Calculated properties

Formula	Space group	Case	Functional	Remark	Result	measured
orthorhombic Al2CdSiP4	Cmc2_1	neutral cadmium monovacancy (V_Cd)	r²SCAN	-	change of the net moment by a vacancy 1.47 μB	-
hexagonal WNb2C3	P-62m	-	r²SCAN	-	formation energy -0.17 eV per atom	-
CoGa3Si2O10	P21212	-	r²SCAN	-	magnetic moment 0.00 μB per atom	-
orthorhombic BeZnS2	Pmc2_1	-	r²SCAN+rVV10	-	formation energy -1.08 eV per atom	-
orthorhombic Al2BeSiN4	Pmn2_1	-	GW (G0W0 from r²SCAN)	-	calculated band gap 7.24 eV	-
Hf5Ga3	P63/mcm	-	r²SCAN	-	magnetic moment 0.10 μB per atom	-
tetragonal Ta3B2(101) surface	P4/mbm	-	r²SCAN	-	surface energy 3.70 J/m²	-
cubic PtBaSb(210) surface	P2_13	slab: large	the study of adsorption in BEEF-vdW (on RPBE's structures)	-	spread of the adsorption energy of H over BEEF-vdW's ensemble 0.08 eV; spread of the adsorption energy of CO over BEEF-vdW's ensemble 0.24 eV; spread of the adsorption energy of H less that of CO over BEEF-vdW's ensemble 0.21 eV	-
Ni8Cu3Ga4Sn2Ge2	Pm	-	r²SCAN	-	shear modulus 64 GPa; Young's modulus 168 GPa	-
tetragonal AlNi2Hf2Sb	I-42d	-	HSE	-	calculated band gap 0.65 eV	-
tetragonal Cu4Bi4O4S5(001) surface	I4/mmm	-	r²SCAN+rVV10	-	work function 6.34 eV	-
orthorhombic Ti4AlGe2AsO16(001) surface	Pmma	-	HSE06, as a correction to r²SCAN+rVV10	-	ionisation energy by HSE06 8.75 eV; electron affinity by HSE06 at the most stable face 5.96 eV	-
NaIrO3	Cmcm	(010) surface, slab: large	r²SCAN	-	adsorption energy of H by r2SCAN -1.09 eV	-
triclinic Ba4Mn3TiP8O28	P1	-	r²SCAN+U	-	formation energy -2.82 eV per atom	-
tetragonal YGeS	P4/nmm	-	r²SCAN+rVV10	-	density 5.17 g/cm³; energy above competing phases 42 meV/atom; cohesive energy 5.39 eV/atom; states at Fermi level 0.30 per eV per atom	-
monoclinic SnBa2S4	P2_1/c	-	HSE	-	calculated least direct gap 3.02 eV; calculated band gap with spin-orbit coupling 3.01 eV	-
cubic Ag2ScLi	Fm-3m	-	r²SCAN	-	formation energy -0.17 eV per atom	-
MoN	Pm-3m	-	r²SCAN	-	volume 11.4 Å³ per atom	MoN (P63mc): volume = 10.01 Å³/atom (diffraction)
orthorhombic AgLi4I5	Pna2_1	-	r²SCAN+rVV10	-	density 3.94 g/cm³; energy above competing phases 6 meV/atom; cohesive energy 2.83 eV/atom	-
orthorhombic Sn2In2CdSe2S6	Imm2	-	r²SCAN+rVV10	-	formation energy -0.64 eV per atom	-
VSbO3	Pnma	double counting: following, kelvin: 600	r²SCAN+DMFT at 600 K	-	magnetic ions' share of the states at the poorer edge of the gap by DMFT, taken as 0 if there is no gap or a wide band sets it 83 %	-
orthorhombic GaSc2Te(010) surface	Cmcm	-	r²SCAN	-	surface energy 0.18 J/m²	-
rhombohedral ordered SnSe0.75S0.25	R-3m	-	HSE	-	calculated least direct gap 0.41 eV; calculated band gap with spin-orbit coupling 0.37 eV	SnSe0.75S0.25 (alloy, Pnma): band gap = 0.99 eV (77 K), band gap = 0.94 eV (300 K)
monoclinic Zr3O	C2/m	-	r²SCAN	-	volume 17.9 Å³ per atom	Zr3O (R-3c): volume = 17.83 Å³/atom (diffraction)
trigonal CoGe3As6(0001) surface	P-31m	spin-restricted	r²SCAN	-	work function 5.25 eV	-
orthorhombic Pu2SrO4	Pnma	-	r²SCAN	-	volume 15.6 Å³ per atom	-
PaPt	Pm-3m	-	r²SCAN	-	volume 21.4 Å³ per atom	-
Sr2HfSe4	Pbca	-	r²SCAN+rVV10	-	formation energy -1.95 eV per atom	-
orthorhombic Sn3Hf2O10	Cmmm	-	r²SCAN	-	electronic permittivity by r2SCAN 4.21	-
Fe2NiSb2	C2/m	-	r²SCAN	-	formation energy 0.05 eV per atom	-
orthorhombic La5Si4	Pnma	-	r²SCAN	the magnetic order is undecided	magnetic moment 0.10 μB per atom	-
Ti3Os2Bi2	I4/mmm	-	r²SCAN	-	formation energy -0.44 eV per atom	-